1. LuH2 in Fm-3m, on the lattice of LaH2: PET-OMat-S (machine-learned potential) bulk modulus 19 GPa
2. cubic hafnium monoboride: DFT (PBEsol) bulk modulus 182 GPa
3. GaBAs2 in P-4m2: DFT (PBEsol) bulk modulus 97 GPa
4. LuPd3 in Pm-3m: DFT (PBEsol) bulk modulus 158 GPa
5. Ga2AlBN4 in P-42m: PET-OMat-S+D3(BJ) (machine-learned potential) bulk modulus 219 GPa
6. NbTi3N4 in Cmmm: MACE-MPA-0 (machine-learned potential) bulk modulus 262 GPa
7. Na7LiS4 in P-43m: DFT (PBEsol) bulk modulus 31 GPa
8. ScAlN2 in R-3m: DFT (PBEsol) bulk modulus 233 GPa
9. cubic boron arsenide in F-43m, -0.8% biaxial strain in the (111) plane: DFT (PBEsol) bulk modulus 149 GPa [lab value: unstrained BAs (cubic, F-43m): bulk modulus = 148 GPa]
10. bcc potassium metal: DFT (LDA) bulk modulus 5 GPa [lab value: bulk modulus = 3.1 GPa (293 K)]
11. Au4Al3Ga5 in P-43m: DFT (PBEsol) bulk modulus 93 GPa
12. KNaTe in P4/nmm: PET-OMat-S (machine-learned potential) bulk modulus 16 GPa
13. Sc3InN4 in I4/mmm: PET-OMAD-S (machine-learned potential) bulk modulus 195 GPa
14. rock-salt MgS in Fm-3m: DFT (PBEsol) bulk modulus 78 GPa [lab value: bulk modulus = 78.9 GPa (powder, high-pressure equation of state)]
15. rock-salt KBr in Fm-3m: DFT (PBE) bulk modulus 13 GPa [lab value: bulk modulus = 14.8 GPa (rocksalt, 293 K)]
16. D03 TaW3: DFT (PBEsol) bulk modulus 297 GPa
17. zinc(II) selenide, -1.6% biaxial strain in the (001) plane: DFT (PBEsol) bulk modulus 70 GPa [lab value: unstrained ZnSe (zincblende, F-43m): bulk modulus = 62.4 GPa]
18. In2AlP2As in I-4m2: DFT (PBEsol) bulk modulus 69 GPa
19. B2 RuGa in Pm-3m: DFT (PBEsol) bulk modulus 228 GPa
20. WC-type TaC in P-6m2: DFT (PBEsol) bulk modulus 311 GPa [lab value: TaC (Fm-3m): bulk modulus = 330 GPa]
21. ZrNbC2 in P4/mmm: DFT (PBEsol) bulk modulus 277 GPa
22. Ga2AlP2As in I-4m2: DFT (LDA) bulk modulus 86 GPa
23. Na3LiH4 in Pm-3m: DFT (PBEsol) bulk modulus 27 GPa
24. hcp Cd in P63/mmc: DFT (PBEsol) bulk modulus 59 GPa [lab value: bulk modulus = 49.03 GPa (298 K)]
25. AgCu2Al in P-3m1: DFT (PBEsol) bulk modulus 130 GPa
26. rock-salt YS in Fm-3m: DFT (PBE) bulk modulus 95 GPa [lab value: bulk modulus = 96.95 GPa]
27. Li2MgAg3 in P-3m1: PET-OMAD-S (machine-learned potential) bulk modulus 54 GPa
28. TiAl3-type InPd3 in I4/mmm: DFT (PBEsol) bulk modulus 173 GPa
29. NbMoN in P3m1: DFT (PBEsol) bulk modulus 254 GPa
30. NaLi2Sb in Fm-3m: SevenNet-l3i5 (machine-learned potential) bulk modulus 29 GPa
31. aurous sulfide in Pn-3m: DFT (PBEsol) bulk modulus 82 GPa [lab value: bulk modulus = 16.4 GPa (cubic cuprite-type, powder, 300 K, diamond-anvil cell synchrotron XRD)]
32. copper aluminum telluride in I-42d: PET-OMAD-S (machine-learned potential) bulk modulus 56 GPa